First-principles data

At the LDA (VWN) level, the cobalt platinum silicide Co2PtSi6 (No. 164) shows a DOS within ~0.2 eV of E_F of 0.255 states/eV per atom.
According to r2SCAN, ordered W0.75Mo0.25 (No. 166) (biaxially strained by +1.2% in the (11-20) plane) has a DOS within ~0.2 eV of E_F of 0.435 states/eV per atom, an average v_F of 7.975 10⁵ m/s, a total energy per atom referenced to zero strain of 7.479 meV atom⁻¹ and a mean in-plane stress σ_∥ (positive = tensile) of 6.228 GPa.
According to PBEsol, OsRuB4 (Pmm2) has a DOS within ~0.2 eV of E_F of 0.213 states/eV per atom.
According to PBE, KTiOSe (No. 25) (biaxially strained by -1.5% in the (100) plane) has a DOS within ~0.2 eV of E_F of 0.451 states/eV per atom, an average v_F of 1.808 10⁵ m/s, a spin polarisation in the vicinity of the Fermi level of 96.32 % and a largest on-site spin moment of 0.808 μ_B.
According to revPBE, the Sr-Lu-In compound Sr2LuIn (No. 225) has a DOS within ~0.2 eV of E_F of 0.550 states/eV per atom and an average v_F of 3.838 10⁵ m/s.
According to PBEsol, TiVCo2 (Pmm2) (+2.4% biaxial strain in the (001) plane) has a DOS within ~0.2 eV of E_F of 1.454 states/eV per atom and an average v_F of 2.246 10⁵ m/s.
According to PBEsol, W2MoSi6 (Fmmm) (remark: doubtful) has a DOS within ~0.2 eV of E_F of 0.084 states/eV per atom.
According to PBEsol, the Fe-Co-Ni compound Fe4Co3Ni (No. 65) (biaxially strained by -0.5% in the (001) plane) has a DOS within ~0.2 eV of E_F of 1.010 states/eV per atom, a spin polarisation in the vicinity of the Fermi level of -70.66 % and a largest on-site spin moment of 2.668 μ_B.
At the WC level, the Ir-Cu compound IrCu (No. 65) shows a DOS within ~0.2 eV of E_F of 1.077 states/eV per atom and an average v_F of 3.836 10⁵ m/s.
According to LDA, ordered Zr0.5Ti0.5Si (No. 31) (-1.5% [100] uniaxial strain) has a DOS within ~0.2 eV of E_F of 0.318 states/eV per atom.
According to r2SCAN+rVV10, the titanium tungsten oxide TiWO5 (No. 38) has a DOS within ~0.2 eV of E_F of 0.074 states/eV per atom.
According to r2SCAN, WC-type molybdenum mononitride (No. 187) has a DOS within ~0.2 eV of E_F of 0.526 states/eV per atom and an average v_F of 6.546 10⁵ m/s.
According to LDA, NbWSe2Te2 (P3m1) has a DOS within ~0.2 eV of E_F of 0.572 states/eV per atom.
At the PBE level, the Mn-Sn compound Mn3Sn (No. 194) (ferromagnetically ordered) shows a DOS within ~0.2 eV of E_F of 0.862 states/eV per atom, a spin polarisation in the vicinity of the Fermi level of -1.16 % and a largest on-site spin moment of 1.744 μ_B. When Mn3Sn (hexagonal, AB-stacked breathing kagome, P63/mmc) is measured, the ordered moment is 3 μB (for Mn, neutron diffraction).
At the PBEsol level, PtPd3Ge2Si2 (Pm) (+2.25% shear strain between [010] and [001]) shows a DOS within ~0.2 eV of E_F of 0.243 states/eV per atom, a total energy per atom referenced to zero strain of 1.823 meV atom⁻¹ and a tangential stress of 1.752 GPa.
At the WC level, the Ag-Au compound Ag3Au (No. 221) (at the lattice parameters of Ag3In) shows a DOS within ~0.2 eV of E_F of 0.277 states/eV per atom.
At the PBE level, A15 Mo3Ga (No. 223) (at 1.5 GPa) shows a DOS within ~0.2 eV of E_F of 0.469 states/eV per atom.
At the PBE level, a 2D sheet of hafnium vanadium sulfide HfVS4 (in-plane uniaxial ε = +1.6%, ⊥ shortest lattice translation, other dimensions kept constant) shows a DOS within ~0.2 eV of E_F of 0.460 states/eV per atom, a spin polarisation in the vicinity of the Fermi level of 95.59 %, a largest on-site spin moment of 1.069 μ_B, a total energy per atom referenced to zero strain of 1.832 meV atom⁻¹ and a uniaxial stress (tension positive) of 1.133 N/m.
According to WC, the Fe-Pd-Ni compound FePdNi2 (No. 160) (-2% [0001] uniaxial strain) has a DOS within ~0.2 eV of E_F of 1.256 states/eV per atom, an average v_F of 2.492 10⁵ m/s, a spin polarisation in the vicinity of the Fermi level of -72.22 % and a largest on-site spin moment of 2.836 μ_B.
At the PBEsol level, the Co-Pd-Ni compound CoPd2Ni (No. 8) shows a DOS within ~0.2 eV of E_F of 1.139 states/eV per atom, an average v_F of 2.717 10⁵ m/s, a spin polarisation in the vicinity of the Fermi level of -73.75 % and a largest on-site spin moment of 1.935 μ_B.
According to WC, lanthanum ferrite (No. 167) (at 4 GPa) has a DOS within ~0.2 eV of E_F of 0.545 states/eV per atom, a spin polarisation in the vicinity of the Fermi level of -65.63 % and a largest on-site spin moment of 2.395 μ_B. When LaFeO3 (Pnma) at ambient pressure is measured, the ordered moment is 4.6 μB (for Fe).
According to PBE, Sc2PBr2Cl (Pmmm) (-2% biaxial strain in the (010) plane) has a DOS within ~0.2 eV of E_F of 0.329 states/eV per atom, a total energy per atom referenced to zero strain of 10.37 meV atom⁻¹ and a mean in-plane stress σ_∥ (positive = tensile) of -3.421 GPa.
According to RPBE, the platinum palladium germanide Pt3PdGe4 (No. 6) has a DOS within ~0.2 eV of E_F of 0.259 states/eV per atom.
At the r2SCAN level, the hafnium platinum silicide HfPt3Si4 (No. 6) shows a DOS within ~0.2 eV of E_F of 0.436 states/eV per atom.
At the LDA level, the lanthanum copper cobalt germanide LaCuCoGe2 (No. 119) shows a DOS within ~0.2 eV of E_F of 0.769 states/eV per atom, a spin polarisation in the vicinity of the Fermi level of -30.74 % and a largest on-site spin moment of 0.669 μ_B.
At the PBE+SOC level, the W-Cu compound WCu (No. 166) shows a DOS within ~0.2 eV of E_F of 0.561 states/eV per atom and an average v_F of 5.690 10⁵ m/s.
At the LDA level, Hf3Se5Te (No. 156) (remark: doubtful) shows a DOS within ~0.2 eV of E_F of 0.122 states/eV per atom.
At the PBE level, the Ni-Cu compound NiCu4 (No. 12) shows a DOS within ~0.2 eV of E_F of 0.475 states/eV per atom.
At the AM05 level, the lead zirconium niobium oxide Pb2ZrNbO6 (No. 123) (biaxially strained by +2% in the (001) plane) shows a DOS within ~0.2 eV of E_F of 0.462 states/eV per atom.
At the PBEsol level, the chromium manganese silicide Cr3MnSi4 (No. 146) (biaxially strained by +1.6% in the (0001) plane) shows a DOS within ~0.2 eV of E_F of 0.940 states/eV per atom, a spin polarisation in the vicinity of the Fermi level of 9.38 % and a largest on-site spin moment of 0.879 μ_B.
According to PW91, the Pt-Cd compound PtCd4 (No. 125) (remark: doubtful) has a DOS within ~0.2 eV of E_F of 0.275 states/eV per atom.
At the PBEsol level, Ba2FeNbO6 (P4/mmm) (+2.4% biaxial strain in the (001) plane) shows a DOS within ~0.2 eV of E_F of 0.277 states/eV per atom, a spin polarisation in the vicinity of the Fermi level of -34.54 %, a largest on-site spin moment of 3.441 μ_B, a total energy per atom referenced to zero strain of 13.11 meV atom⁻¹ and a mean in-plane stress σ_∥ (positive = tensile) of 6.554 GPa.